Task: estimate the PW91 result for TiTaNbCo9 (space group P4mm) (-1% biaxial strain in the (001) plane).
Answer: calculated energy band gap 0.00 eV

Task: estimate the r2SCAN+D4 result for BiSbSTe₂ (space group R3m) ((0001) biaxial strain, ε = +1%).
Answer: volume per atom 31.0 A^3/atom

Q: What does PET-OMat-S (machine-learned potential) give for Ni₂PtRu₂Si₁₀ (space group R3m)?
A: The formation energy per atom is -0.36 eV per atom.

Task: estimate the PET-OMat-S (machine-learned potential) result for InGaAl3P5 (space group Imm2) (+2.4% biaxial strain in the (010) plane).
Answer: volume per atom 22.7 A^3/atom

Experiment gives RuO2 (P42/mnm) a highest zone-centre phonon of 716 cm⁻¹ (rutile, single crystal, B2g, highest of Raman-active modes only, Raman scattering).
Q: What does SevenNet-0 (machine-learned potential) give for rutile-type ruthenia (remark: without LO-TO splitting)?
A: The highest phonon wavenumber at q = 0 (without LO–TO splitting) is 627 cm⁻¹.

Task: estimate the DFT-LDA result for Al₃GaP₃As (space group R3m) ([0001] axis strained uniaxially by +1%).
Answer: hole conductivity effective mass (directional harmonic mean) 0.284 m_e

Q: What does DFT-LDA give for SnAl (space group P-6m2) ([0001] axis strained uniaxially by -3%) (remark: doubtful)?
A: The E_strain is 8.308 meV/atom.

In experiments on CdK4As2 (R-3m), a = 5.797, c = 27.724 Å (diffraction).
Task: estimate the DFT (PBEsol) result for CdK₄As₂ (space group R-3m).
Answer: ρ 2.647 g/cm^3, mean distance to the closest neighbouring atom 2.977 Å, length of lattice vector a 5.737 Å, unit cell dimension c 27.64 Å and mean distance between the cadmium site and the 2 closest atoms 2.479 Å

Q: What does SevenNet-l3i5 (machine-learned potential) give for ScInO₃ (space group C2/m)?
A: The volume per atom is 13.1 A^3/atom.

Task: estimate the r2SCAN meta-GGA result for SnAuCuPd (space group Pmm2) ((100) biaxial strain, ε = -1.2%).
Answer: length of lattice vector a 4.573 Å, lattice parameter b 5.918 Å, unit cell dimension c 4.794 Å, ρ 12.43 g/cm^3, mean distance to the closest neighbouring atom 2.735 Å and minimum first-shell distance around Pd 2.726 Å

Task: estimate the PBE+D3(BJ) result for SnVS₃Se (space group P3m1) (-3.6% uniaxial deformation along [1-100], cell otherwise fixed) (remark: doubtful).
Answer: D(E) averaged from about 0.2 eV below to about 0.2 eV above E_F 0.319 states/eV per atom and spin polarization near the Fermi level 71.74 %

Task: estimate the DFT (PBEsol) result for a 2D sheet of CrPCl (+3% in-plane uniaxial strain perpendicular to the shortest lattice vector).
Answer: calculated energy band gap 0.69 eV

Q: What does SevenNet-l3i5 (machine-learned potential) give for AgNaO (space group P4/mmm)?
A: The formation energy per atom is -0.71 eV per atom.

Task: estimate the r2SCAN meta-GGA result for NdAgO₂ (space group I4₁/amd).
Answer: DOS at the Fermi level 0.028 states/eV per atom, spin polarization near the Fermi level 80.15 % and maximum atom-resolved spin moment 2.900 μ_B

Task: estimate the DFT (PBEsol) result for Sc2GaAlS6 (space group R3) (+1% uniaxial strain along [0001]).
Answer: E_strain 0.552 meV/atom and σ_uniaxial (tensile > 0) 0.916 GPa

In the lab, Hf (P63/mmc) shows a shear modulus of 55.8 GPa (polycrystal average from elastic constants), a Young's modulus of 138 GPa (hcp), a C11 of 181.1 GPa (hexagonal, single crystal, 293 K) and a C12 of 77.2 GPa (single crystal, 300 K).
Q: What does DFT (PBE) give for α-hafnium metal?
A: The D(E) averaged from about 0.2 eV below to about 0.2 eV above E_F is 0.794 states/eV per atom, the mean magnitude of the group velocity on the Fermi surface is 3.986 10⁵ m/s, the G_Hill is 55.73 GPa, the Young's modulus (Voigt–Reuss–Hill average) is 142.8 GPa, the elastic modulus C11 is 181.7 GPa and the elastic modulus C12 is 72.37 GPa.